DFT results

According to BLYP, La4Cu6MnS10 (P-1) has a cell length a of 6.798 Å, a length of lattice vector b of 7.500 Å, a unit cell dimension c of 9.060 Å, an α of 83.90 °, a crystallographic angle β of 74.71 ° and an interaxial angle gamma of 89.14 °.
According to optB88-vdW, bixbyite indium oxide has a B$_0$ of 150 GPa. Experimentally, it has a bulk modulus of 178.9 GPa (cubic).
At the r2SCAN0 level, cubic hafnium(IV) nitride (I$\bar{4}$3d, No. 220) shows a cell length a of 6.690 Å. Measurements on Hf3N4 (I-43d) find a = 6.702 Å (powder).
According to optB86b-vdW, Sc2Co (I4/mcm) has an atomic volume of 18.1 A^3/atom. When it is measured, the volume is 19.04 Å³/atom (diffraction).
At the MS2 level, kyawthuite (bismuth antimonate) shows a cell length a of 12.029 Å, a length of lattice vector b of 4.923 Å, a unit cell dimension c of 5.505 Å and a crystallographic angle β of 105.28 °. Measurements on BiSbO4 (C2/c) find b = 4.889 Å (powder XRD, on the paper's own axes).
At the PBE level, half-Heusler ZrCoSb (F-43m) shows an elastic tensor component C$_{33}$ of 267 GPa, an elastic tensor component C$_{44}$ of 67.5 GPa and an elastic tensor component C$_{66}$ of 67.5 GPa.
At the MS2 level, lillianite (Pb$_3$Bi$_2$S$_6$) shows a shear modulus of a randomly oriented polycrystal of 12.5 GPa, an isotropic Young's modulus of 34.9 GPa, an aggregate Poisson's ratio of 0.391, an elastic tensor component C$_{11}$ of 95.4 GPa, an elastic tensor component C$_{12}$ of 41.1 GPa and an elastic tensor component C$_{13}$ of 31.3 GPa.
According to vdW-DF-cx, antifluorite lithium oxide has a B$_0$ of 77 GPa. When Li2O (Fm-3m) is measured, the bulk modulus is 75 GPa (antifluorite (alpha), powder XRD under pressure).